Calculated properties

HfSn3Se8 (space group P-3m1, No. 164), under biaxial strain of -2.4% in the (0001) plane
functional: HSE06@PBE
remark: doubtful: the step to a band edge, which was taken from another method's bands, may not hold here
computed Eg: 0.57 eV

TaWCrN3 (space group P-6, No. 174)
functional: DFT-PBEsol
magnetic moment per atom: 0.35 μ_B/atom

FePO4 (space group Cmcm, No. 63)
functional: DFT-PBEsol
magnetic moment per atom: 0.82 μ_B/atom

MgCuO2 (space group Cm, No. 8)
functional: DFT-PBEsol
remark: doubtful: it includes the strain energy of another functional's geometry
E_form: -1.51 eV/atom

In2PAs (space group R3m)
functional: DFT-PBE
E_form: -0.23 eV/atom

Y2O3 (space group R-3c, No. 167)
functional: PET-MAD-S 1.6 (machine-learned potential)
average volume per atom: 14.6 Å³ per atom
measured: Y2O3 (Ia-3): volume 14.87 Å³/atom (diffraction)

NbTi3O8 (space group P2/m, No. 10)
functional: DFT-PBE
remark: doubtful
DOS within ~0.4 eV of EF: 0.345 states/eV per atom

CeMo2CSi2 (space group P4/mmm, No. 123), under biaxial strain of +1.5% in the (110) plane
functional: DFT-PBEsol
unit-cell parameter a: 4.190 Å
lattice parameter c: 5.377 Å
density ρ: 7.043 g/cc
average nearest-neighbor distance ⟨dNN⟩: 2.284 Å
shortest Mo–neighbor distance in the first coordination shell: 2.095 Å
largest Mo–ligand distance in the first coordination shell: 2.095 Å
measured: unstrained CeMo2CSi2 (tetragonal CeCr2Si2C-type, P4/mmm): a = 4.213, c = 5.376 Å

alpha-MoSi2, under biaxial strain of -2% in the (110) plane
functional: DFT-PBE
average volume per atom: 13.1 Å³ per atom
measured: unstrained MoSi2 (I4/mmm): volume 13.42 Å³/atom (diffraction)

1T-TiSSe (space group P3m1, No. 156)
functional: DFT (LDA)
remark: doubtful: it includes the strain energy of another functional's geometry
E_form: -1.31 eV/atom

TiHf2TaO8 (space group Pmmm, No. 47)
functional: PET-OMat-S (machine-learned potential)
bulk modulus K: 218 GPa

BaCaTi2O6 (space group P4/mmm, No. 123)
functional: DFT-PBE
remark: doubtful: it includes the strain energy of another functional's geometry
E_form: -3.07 eV/atom